Computed values

8H-carborundum in P63mc; GGA-PBEsol; lowest optical phonon frequency at Γ (imaginary shown as negative) 109.7 1/cm; orientation-averaged phonon thermal conductivity at 300 K 349.6 W/(m K); 300 K lattice thermal conductivity (LTC) transverse to the c axis 392.8 W/(m K); c-axis phonon thermal conductivity κph at T = 300 K 263.2 W/(m K); mean phonon thermal conductivity κph at 300 K, excluding phonon-isotope scattering 395.4 W/(m K); vs observed: SiC (6H, P63mc): thermal conductivity = 490 W/(m K) (single crystal, in the basal plane, 300 K, high purity), thermal conductivity = 273 W/(m K) (single crystal, along c, 300 K, semi-insulating); SiC (hexagonal (4H/6H)): thermal conductivity = 500 W/(m K)
LaZrCo2Si2 in P-3m1, -1% biaxial strain in the (0001) plane; GGA-PBEsol; near-Fermi-level density of states (DOS, window half-width ≈ 0.2 eV) 0.807 states/eV per atom; E(ε) − E(0) 2.578 meV per atom; avg. in-plane stress (+ = tension) -2.278 GPa
tetragonal BeCu2SiTe4 in I-42m; PET-OMAD-S (machine-learned potential); shear modulus (VRH average) 29.14 GPa; polycrystalline Young's modulus (Hill) 75.12 GPa; C11 84.45 GPa; C12 45.92 GPa; C13 46.43 GPa; C33 88.09 GPa
monoclinic LiSeO3F in C2/m; rVV10 (remark: without LO-TO splitting); highest phonon wavenumber at q = 0 (without LO–TO splitting) 925 1/cm
cubic Mg-Ni-Cu-Zn compound MgNiCuZn in F-43m; PET-OMat-S (machine-learned potential); volume per atom 13.4 Å^3/atom
cubic Ta-Ir-Cu compound TaIrCu4 in F-43m; GGA-PBEsol (remark: without LO-TO splitting); highest phonon wavenumber at q = 0 (without LO–TO splitting) 404 1/cm
AuAg4 in Immm; GGA-PBEsol; ΔHf -0.03 eV/atom
tetragonal titanium zirconium germanide TiZrGe in P4/nmm, constrained to the TiVGe lattice; HSE; theoretical energy gap 0.00 eV
tetragonal francium scandium fluoride Fr3ScF6 in I4/m; r²SCAN; volume per atom 23.1 Å^3/atom
rhombohedral manganese platinum fluoride MnPtF6 in R-3, +1% uniaxial deformation along [11-20]; HSE; volume per atom 14.4 Å^3/atom; vs observed: unstrained MnPtF6 (R-3): volume = 13.30 Å³/atom (diffraction)
tetragonal ordered Zr0.5Ti0.5CuSi2 in P4mm; GGA-PBEsol; ΔHf -0.57 eV/atom
LiRhSe2 in R-3m; HSE; theoretical energy gap 1.57 eV
tetragonal Ti-Ni-Ga compound TiNiGa in I4mm; HSE; volume per atom 13.6 Å^3/atom; vs observed: TiNiGa (P-62m): volume = 14.08 Å³/atom (diffraction)
tetragonal ordered Cs0.25K0.75H in I4/mmm, (001) in-plane biaxial strain of +2.4%, no out-of-plane cell relaxation; TASK; theoretical energy gap 5.35 eV
monoclinic ordered In0.5Al0.25Ga0.25P0.75As0.25 in Cm, biaxial ε∥ = -1%, (010) plane; GGA-PBEsol; theoretical energy gap 1.02 eV
kesterite CZGS, biaxial ε∥ = +3%, (100) plane; HSE; theoretical energy gap 1.85 eV; vs observed: unstrained Cu2ZnGeS4 (I-4): band gap = 2.07 eV (300 K, optical transmission)
trigonal SiGe4C in P3m1, at p = 1.5 GPa; GGA-PBEsol; near-Fermi-level density of states (DOS, window half-width ≈ 0.2 eV) 0.104 states/eV per atom
trigonal Co-Ni-Cu compound CoNi3Cu2 in P3m1; MACE-MPA-0 (machine-learned potential); ΔHf 0.00 eV/atom
monoclinic BiSAt in P21/m, +4.5% uniaxial deformation along [100]; HSE06+D3(BJ); volume per atom 34.2 Å^3/atom
trigonal tantalum niobium carbide Ta4Nb2C3 in P31m; GGA-PBEsol (remark: without LO-TO splitting); highest phonon wavenumber at q = 0 (without LO–TO splitting) 676 1/cm
monoclinic ditin trisulfide in C2/m; LDA; near-Fermi-level density of states (DOS, window half-width ≈ 0.4 eV) 0.355 states/eV per atom; maximum phonon frequency at Γ (simulation cell) 292.7 1/cm
orthorhombic ruthenium diboride in Pmmn; GGA-PBEsol; unit-cell parameter a 2.850 Å; unit-cell parameter b 4.625 Å; c-axis lattice parameter 4.024 Å; volumetric mass density 7.682 g/cm3; average distance from each atom to its closest neighbor 1.928 Å; vs observed: a = 2.865, b = 4.645, c = 4.045 Å (diffraction, on the paper's own axes), density = 7.567 g/cm³ (X-ray)
orthorhombic Zr3Ti3Mn2CoPd3 in Cmm2; HSE; volume per atom 15.6 Å^3/atom
monoclinic barium bismuth oxide BaBi2O4 in C2/m; rVV10; lowest optical phonon frequency at Γ (imaginary shown as negative) 39.89 1/cm